Simulation summary

Cr(III) impurity center in a Cs2NaInF6 host | VASP and PySCF (embedded CASSCF) | ²E level 2.444 eV | ⁴A_2g → ⁴T_2g absorption peak 1.712 eV | optical emission energy 1.362 eV
FeSSb (P21/c) | r2SCAN+rVV10 | volumetric mass density 7.13 g/cm^3 | energy relative to competing phases 59 meV atom⁻¹ | cohesive energy (E_coh) 3.89 eV/atom; vs measured: density = 6.978 g/cm³ (gudmundite, 298 K, X-ray diffraction)
cesium barium bromide CsBa2Br5 (P21/c) | r2SCAN+U ΔSCF, scaled to measurement | estimated lowest Eu²⁺ 4f→5d absorption energy 3.08 eV
lithium tellurate (C2/c) | the learned potential PET-MAD, at its own relaxed structure and not DFT's | equilibrium volume predicted by a machine-learned interatomic potential 10.77 Å³/atom | formation energy from a machine learning potential at its own optimized geometries -1.657 eV/atom | MLIP energy above competing phases (MLIP-relaxed structures) -57 meV atom⁻¹; vs measured: Li2TeO4 (P4122): volume = 10.82 Å³/atom (diffraction)
F4KO2Tl3 (P21/m) | PBE | formation energy from the elements -1.58 eV/atom
La-Mg-Ni-Au compound La3Mg3Ni2Au (P-62m), compare: mixture | PBEsol | GGA-PBEsol bandgap Eg 0.00 eV
HfO2: monoclinic HfO2 with 3 O added, in charge state −2, structure 551cdc | Our DFT code (PBEsol) | energy relative to the starting structure 0.06 eV
hexagonal 4H-SiC with Al at a doping level of 10^20 cm⁻³ (growth conditions: 1400 °C, anion share 1) | VASP (PBEsol) | log10 of the hole concentration in cm⁻³ 19.40 | acceptor level above the valence band maximum 0.160 eV | decimal logarithm of the compensation charge density in cm⁻³ 15.36 | thermodynamic supersaturation 0.100 eV